First-principles data

At the PBE level, Ti2BeO4 (#216) shows a magnetic moment of 0.00 μ_B/atom.

According to r²SCAN+U, NiHgK2F6 (#225) has a formation enthalpy of -2.40 eV atom⁻¹.

According to r2SCAN, LuPt2O4 (I41/a) has a calculated energy band gap of 0.00 eV.

Measurements on SnCs2As2 (Ibam) find a volume of 39.40 Å³/atom (diffraction). At the HSE06 level, SnCs2As2 (#72) shows a volume of 40.7 A^3/atom.